DFT results

With r2SCAN+rVV10, we obtain for 2H-tantalum(IV) selenide a volume of 22.2 Å³/atom. Experiment gives it a volume of 21.58 Å³/atom (diffraction).
With DFT-r2SCAN, we obtain for NiIr5 (Pmmn) a volume of 13.7 Å³/atom.
Calculations on Sc₄MnRu₅ (P4/mmm, no. 123) with DFT-r2SCAN yield a volume of 15.7 Å³/atom.
With r2SCAN+rVV10, we obtain for Sr₃YTe₄ (Cmmm, no. 65) a volume of 34.4 Å³/atom.
Calculations on Ni₃Ga₇ (Im3̄m, no. 229) with DFT-r2SCAN yield a volume of 14.6 Å³/atom.
With DFT-r2SCAN, we obtain for Ti₅Ir₆Zn (Immm, no. 71) a volume of 14.6 Å³/atom.
With DFT-r2SCAN, we obtain for BaPtAsO₆ (P312, no. 149) a volume of 14.5 Å³/atom.
Calculations on Sr₃CoTi₂O₉ (P3̄m1, no. 164) with r2SCAN+U yield a volume of 11.5 Å³/atom.